Computed values

| Compound | Symmetry | Case | Theory | Average volume per atom [Å^3/atom] | lab value |
|---|---|---|---|---|---|
| rock-salt ZrN | Fm-3m | - | rev-vdW-DF2 | 12 | volume 11.99 Å³/atom (diffraction) |
| Cd$_{2}$HgSTe$_{2}$ | P3m1, #156 | - | RPBE | 34 | - |
| BaO$_{8}$TiV$_{2}$ | I$\bar{4}$m2, #119 | P = 3 GPa | SevenNet-l3i5 (machine-learned potential) | 14 | - |
| AlLa$_{2}$O$_{6}$Sc | P4/mmm, #123 | P = 20 GPa | PET-OMAD-S (machine-learned potential) | 11 | - |
| Cd$_{5}$S$_{2}$Se$_{2}$Te | R3m, #160 | - | PET-OMat-S+D3(BJ) (machine-learned potential) | 28 | - |
| Li$_{7}$O$_{6}$Ta | R3, #146 | uniaxial strain ∥ [1$\bar{1}$00]: +0.75% | DFT (PBEsol) | 9 | - |
| O$_{3}$SiZn | C2/m, #12 | uniaxial strain ∥ [010]: +3% | DFT (PBE) | 10 | unstrained O3SiZn (C2/c): volume 11.05 Å³/atom (diffraction) |
| AgBiO$_{2}$ | R$\bar{3}$m, #166 | - | DFT (PBEsol) | 18 | - |